Simulation summary

Q: What does DFT-r2SCAN give for TiNiAl3 [Cmcm]?
A: The density of states N(E) averaged over approximately EF ± 0.4 eV is 0.632 states/eV per atom.

Q: What does DFT-PBEsol give for a neutral Zr antisite on the Bi site in Zr6TiBi2 [P31m] (27-atom cell)?
A: The density of states N(E) averaged over approximately EF ± 0.4 eV is 0.925 states/eV per atom.

Task: estimate the v2-sregTM result for a neutral Pd-on-Se antisite in PdBiSe [P213] (24-atom cell).
Answer: density of states N(E) averaged over approximately EF ± 0.4 eV 0.416 states/eV per atom

Task: estimate the DFT-r2SCAN result for substitutional Ru on the Co site (next to 4 Mn and 8 Ni) in MnFeCo2Ni4 [P4/mmm] (1 in 8).
Answer: energy of substitution 0.44 eV

Task: estimate the DFT-r2SCAN result for ordered FeSbSe0.25S0.75 [P1].
Answer: V/N 16.8 Å³ per atom

Task: estimate the rev-vdW-DF2+U+SOC result for the (101) surface of GdFe2B2 [I4/mmm] (6.7 Å film).
Answer: electron work function 4.76 eV

Q: What does DFT-PBEsol give for the (100) surface of YRh2As2 [P4/nmm] (6.2 Å film)?
A: The electron work function is 4.24 eV.

Q: What does HSE12s give for Fe substituting for Sb (3-fold site) in Sb2AsS2 [C2/m] (1 in 12) (remark: doubtful: the moment doesn't fit the electron count, so bands are partly filled on this k-mesh)?
A: The theoretical largest Eg near the Fermi energy is 0.668 eV, the theoretical ε(lowest unoccupied) − ε(highest occupied) is 0.000 eV, the total magnetization of the cell is 3.5 μ_B and the maximum site-projected spin moment is 3.522 μ_B.

Task: estimate the DFT-HSE06 result for the (11-20) surface of BaCdOPo [P6_3mc] (11.1 Å film).
Answer: surface formation energy 0.26 J/m2

Q: What does DFT-r2SCAN give for LaZrPd2Sb2 [P-3m1]?
A: The unit-cell edge length a is 4.586 angstrom, the cell parameter along the c axis is 7.468 angstrom, the density ρ is 8.382 g/cm³, the nearest-neighbor distance averaged over all atoms is 2.840 angstrom and the minimum distance between any two atoms is 2.712 angstrom.

Task: estimate the DFT-HSE06 result for the (100) surface of NbSi2C3 [Imm2] (9.4 Å film) (remark: doubtful: it includes the strain energy of another functional's geometry).
Answer: surface formation energy 1.94 J/m2

Q: What does r2SCAN+SOC give for Na3Ba3PBi2 [P-62m] (remark: doubtful)?
A: The mh* (harmonic average over directions) is 0.238 m_e.

Q: What does DFT-PBEsol give for antifluorite Li2S [Fm-3m]?
A: The V/N is 15.1 Å³ per atom.
In experiments on it, the volume is 15.62 Å³/atom (diffraction).

Q: What does DFT-HSE06 give for substitutional Au on the Ag site in KAgSe [P4/nmm] (1 in 8)?
A: The energy of substitution is 0.47 eV.

Task: estimate the DFT-PBEsol result for a (11-20) film of TiV2C2 (about 7 Å thick (on the ordered crystal's own axes), with Zr for the outermost Ti).
Answer: magnetic moment 0.11 μ_B/atom

Task: estimate the r2SCAN+rVV10 result for a neutral Se antisite on the S site (site 5 of 5) in MgZn5S5Se [P3m1] (48-atom cell, from the pure elements).
Answer: formation enthalpy 0.43 eV

Q: What does r2SCAN+rVV10 give for ordered In0.6Ga0.4As0.4Sb0.6 [I-4m2]?
A: The enthalpy of formation is -0.23 eV atom⁻¹.

Task: estimate the HSE06+D3(BJ) result for substitutional Cl on the S site (site 2 of 4) in VSn2NbS8 [P2/m] (1 in 16).
Answer: density of states N(E) averaged over approximately EF ± 0.4 eV 0.006 states/eV per atom, total magnetization of the cell 5 μ_B and maximum site-projected spin moment 1.789 μ_B

Q: What does mBEEF give for a neutral missing O atom (next to 1 Hf and 2 Ti) in Hf2TiGeO8 [Pmmm] (36-atom cell) (remark: doubtful)?
A: The total magnetization of the cell is 0.444 μ_B and the maximum site-projected spin moment is 0.502 μ_B.

Task: estimate the DFT-r2SCAN result for substitutional Sc on the Fe site (next to 8 Fe) in D03 Fe3Ga (1 in 24).
Answer: unit-cell edge length a 5.844 angstrom, mean distance between the dopant and its 8 nearest neighbours 2.641 angstrom and change in cell volume per atom 2.554 %

Task: estimate the SevenNet-l3i5+D3(BJ) (machine-learned potential) result for substitutional Zn on the Ag site in LiAgGa2S4 [I-4] (1 in 4).
Answer: energy of substitution -0.64 eV

Q: What does DFT-PBEsol give for Yb4H4Br3Cl [I4mm]?
A: The polycrystalline transverse sound velocity is 1.536 km/s and the Debye temperature from elastic constants is 192.2 K.

Task: estimate the DFT-PBEsol result for substitutional Cd on the Ag site in B11 TiAg [P4/nmm] (1 in 16).
Answer: density of states N(E) averaged over approximately EF ± 0.4 eV 0.596 states/eV per atom

Q: What does DFT-r2SCAN give for the (100) surface of Ti2Si [I4/mcm] (6.1 Å film)?
A: The density of states N(E) averaged over approximately EF ± 0.2 eV is 0.883 states/eV per atom.